* tetragonal B$_{2}$NAs (space group #115): B3LYP calculated band gap 1.58 eV
* zinc-blende ZnSe: HSE calculated band gap 2.50 eV [expt.: band gap = 2.82 eV]